We ran DFT-HSE06 on the (001) facet of orthorhombic zirconium molybdenum germanide (ZrMoGe) (Pnma, #62) (film thickness 8.3 Å) and found that its density of states within about 0.2 eV of the Fermi energy is 0.514 states/eV per atom. We ran DFT-PBEsol on tetragonal manganese iron zinc nitride (MnFe2ZnN) (P4/mmm, #123) and found that its transverse elastic wave velocity in the polycrystal is 3.850 km s⁻¹ and its elastic-constant Debye temperature TD is 589.2 K. We ran r2SCAN+SOC on a Hg-for-Ga substitution in orthorhombic GaBP2 (Pmc2_1, #26) (1 in every 8 substituted) and found that its substitution energy is 1.82 eV. We ran SevenNet-0 (machine-learned potential) on WC-type NbN (P-6m2) and found that its B0 is 316 GPa. In experiments on NbN (hexagonal epsilon, P63/mmc), the bulk modulus is 373 GPa (ceramic, 300 K, ultrasonic measurements). We ran DFT-PBEsol on the (110) surface of NiAu4 (I4/m) (13.4 Å film) and found that its density of states within about 0.2 eV of the Fermi energy is 0.536 states/eV per atom. When tetragonal vanadium molybdenum fluoride (VMoF6) (P4/mmm, #123) is calculated with DFT-r2SCAN (remark: doubtful: two programs disagree under PBEsol), the a is 5.631 Å, the lattice constant c is 3.991 Å, the mean nearest-neighbour distance is 1.979 Å and the mean interatomic distance between vanadium and its 6 nearest neighbouring atoms is 1.978 Å. When Nb12Fe2PdRu (Fm-3) is calculated with revTPSS (remark: doubtful: it includes the strain energy of another functional's geometry), the formation energy referenced to the Pm-3 phases of Nb6FeRu and Nb6FePd is -7.181 meV per atom. We ran DFT-r2SCAN on an Ag-for-Ir substitution (site 1 of 3) in orthorhombic lanthanum scandium iridium antimonide (La2ScIr4Sb3) (C222, #21) (1 in every 12 substituted) and found that its substitution energy is 0.74 eV.